DFT results

formula & symmetry & system & theory & result & observed \\
\hline
NaBa3NbO6 & R-3c & - & r2SCANh & formation enthalpy -2.92 eV per atom & - \\
MgO & Fm-3m & no spin & r2SCAN & shear modulus of elasticity 135 GPa; Young's modulus (Y) 319 GPa & MgO (Fm-3m): Young's modulus 300 GPa (298 K); MgO (cubic, Fm-3m): shear modulus 130.3 GPa \\
chalcopyrite GaAlAs2 & I-42d & - & r2SCAN & net spin moment 0.00 μB per atom & - \\
Mn2Ni2N & P4/mmm & - & r2SCAN & calculated density 7.18 g/cc; ΔE vs. competing phases 162 meV atom⁻¹; E_coh 4.33 eV per atom; DOS(E_F) 0.45 per eV per atom & - \\
Sc2CrBe3 & P63/mmc & no spin & r2SCAN & formation enthalpy 0.12 eV per atom & - \\
Li4Ru7As6 & Im-3m & - & PBE & cell volume per atom 15.1 Å³/atom & - \\
RbCN & Imm2 & compare: mixture & RPBE & volume V from the Hammer–Hansen–Nørskov functional (RPBE) 30.15 Å³/atom; E_form (GGA-RPBE) -0.283 eV per atom & RbCN (Fm-3m): formation enthalpy -117 kJ/mol (298.15 K) \\
PrNiGe & Pnma & - & PBE & shear modulus of elasticity 38.4 GPa; Young's modulus (Y) 99 GPa & - \\
Gd3Fe2Co9Ni4 & P6/mmm & - & r2SCAN & cell volume per atom 13.9 Å³/atom & - \\
Hf4OsCu3 & I41/amd & - & PBE & formation enthalpy -0.27 eV per atom & - \\
ErMoB3 & P21/m & no spin & PBE & cell volume per atom 11.4 Å³/atom & ErMoB3 (P21/m): volume 11.31 Å³/atom (diffraction) \\
Na2Al2As2O & P-6m2 & no spin & r2SCAN & formation enthalpy -1.23 eV per atom & - \\
Y5Fe10Ir3 & C2/m & - & PBE & net spin moment 1.21 μB per atom & - \\
KZnAs & P63/mmc & - & HSE06 & computed minimum vertical gap between the valence and conduction bands 1.16 eV & - \\
SbBrO2F6 & P2/c & - & r2SCAN+D4 & cell volume per atom 14.9 Å³/atom & volume 15.33 Å³/atom (100 K, diffraction) \\
NbV2O6 & P42/mnm & transition: Curie & PBE force theorem, Monte Carlo & magnetic ordering temperature T_C (force theorem) 406 K & - \\
Li2VBeH6 & P-1 & - & r2SCAN & calculated density 1.55 g/cc; E_coh 2.87 eV per atom & - \\
Y2NbB4N & P63/mmc & - & r2SCAN & calculated density 5.96 g/cc; ΔE vs. competing phases 97 meV atom⁻¹; E_coh 6.52 eV per atom; DOS(E_F) 0.19 per eV per atom & - \\
LuTi3(BO3)4 & R32 & - & r2SCAN & maximum local magnetic moment 0.72 Bohr magnetons; magnetization 0.17 T; FM stabilisation energy against the most favourable competing order 1 meV per magnetic atom & - \\
TcMnGa2 & Fm-3m & - & r2SCAN & cell volume per atom 14.0 Å³/atom & - \\
Fr2GeH6 & Fm-3m & - & r2SCAN & net spin moment 0.00 μB per atom & - \\
Li3ZnAlS4 & Pc & - & r2SCANh & net spin moment 0.00 μB per atom & - \\
Cr3Ti3O8 & R-3m & double counting: following, kelvin: 600 & PBEsol+DMFT at 600 K & relative DMFT spectral weight of the magnetic ions at the poorer gap edge (taken as 0 for no gap or a gap set by a wide band) 0.0 %; mean persistent Cr moment (DMFT) 4.1 Bohr magnetons & - \\
TaNi2Be & Fm-3m & - & PBE & calculated density 10.46 g/cc; ΔE vs. competing phases 150 meV atom⁻¹; E_coh 5.58 eV per atom; DOS(E_F) 0.87 per eV per atom & - \\